When KLuS₂ in R3̄m is calculated with r2SCAN, the theoretical least direct gap is 3.57 eV.

When K₂AgAuBr₆ in P2₁/c is calculated with HSE06, the theoretical least direct gap is 0.95 eV.

When Sr₂NF in R3̄m is calculated with HSE06, the theoretical least direct gap is 2.77 eV.

When Sr₂CuWO₆ in I4/m is calculated with r2SCAN, the theoretical least direct gap is 1.24 eV.

We ran r2SCAN on LiSr₂FeN₂ in P4₂/mnm and found that its theoretical least direct gap is 0.77 eV.

When NaNi2F6 in C2 is calculated with r2SCAN+rVV10, the theoretical least direct gap is 0.36 eV.

We ran HSE06 on Ag₂TeI₆ in C2 and found that its theoretical least direct gap is 1.76 eV.

When KAg₂VS₄ in I4̄2m is calculated with HSE06, the theoretical least direct gap is 0.44 eV.

We ran HSE06 on RbRaBr₃ in Pnma and found that its theoretical least direct gap is 5.03 eV.

When LiBiSe₂ in Fd3̄m is calculated with HSEsol, the theoretical least direct gap is 2.21 eV, the theoretical band gap with spin-orbit coupling is 1.33 eV, the density is 6.64 g/cm³ and the energy above competing phases is -21 meV/atom.

We ran PBE on KBF₄ in I4̄2m and found that its theoretical least direct gap is 7.81 eV.

When Rb₂O in Pnma is calculated with HSE06, the theoretical least direct gap is 3.39 eV.

When Na₂Nb₃Tc₃Te₆ in Pm is calculated with HSE06, the theoretical least direct gap is 0.79 eV and the theoretical band gap with spin-orbit coupling is 0.35 eV.

We ran PBE on MnV₂F₆ in P4₂/mnm and found that its theoretical least direct gap is 0.79 eV.

When BaO in P6̄m2 is calculated with HSE06, the theoretical least direct gap is 3.55 eV. In experiments on BaO (NaCl type, Fm-3m), the smallest direct gap is 3.98 eV (single crystal, 2 K, direct gap at X point).

We ran r2SCAN on Li3VO4 in P-43m and found that its theoretical least direct gap is 4.28 eV. Experiment gives Li3VO4 (Pmn21) an optical gap of 3.87 eV (single crystal, UV-visible transmission edge).

We ran HSE06 on wurtzite-derived ZnSiN₂ and found that its theoretical least direct gap is 5.21 eV.

When Cs₂SnO₃ in Cmcm is calculated with HSE06, the theoretical least direct gap is 4.28 eV.

We ran HSE06 on Ba₂SrWO₆ in C2/m and found that its theoretical least direct gap is 4.47 eV.

We ran HSE06 on GaIrI₆ in F222 and found that its theoretical least direct gap is 1.63 eV.

When AsClF₄ in Cmcm is calculated with r2SCAN+D4, the theoretical least direct gap is 4.43 eV.

We ran HSE06 on C-type Pr₂O₃ (remark: 4f levels left out) and found that its theoretical least direct gap is 5.09 eV.

We ran r2SCAN+U on RbNiO₂ in C2/m and found that its theoretical least direct gap is 1.06 eV.

When Na₃LuSb₂ in Ibam is calculated with HSE06, the theoretical least direct gap is 1.44 eV.

When Rb₂KFeF₆ in Fm3̄m is calculated with PBE0, the theoretical least direct gap is 6.23 eV and the density is 3.53 g/cm³.

When HgI₂ in C2/m is calculated with HSE06, the theoretical least direct gap is 3.14 eV. Experiment gives HgI2 (P42/nmc) a band gap of 2.13 eV (300 K).

When AlSbI₆ in C2/m is calculated with HSE06, the theoretical least direct gap is 2.75 eV.

When half-Heusler ErPtSb is calculated with HSE06 (remark: 4f levels left out), the theoretical least direct gap is 0.67 eV.

When ilmenite-type CuVO₃ in R3̄ is calculated with HSE06, the theoretical least direct gap is 1.46 eV.

When HgF₂ in Pnma is calculated with HSE06, the theoretical least direct gap is 2.66 eV.

When α-PbSnF4 in P4/nmm is calculated with HSE06, the theoretical least direct gap is 4.38 eV. In the lab, PbSnF4 (fluorite, Fm-3m) shows a band gap of 3.5 eV (quenched to room temperature).

We ran HSE06 on Ca₄Ta₂O₉ in P3 and found that its theoretical least direct gap is 5.80 eV.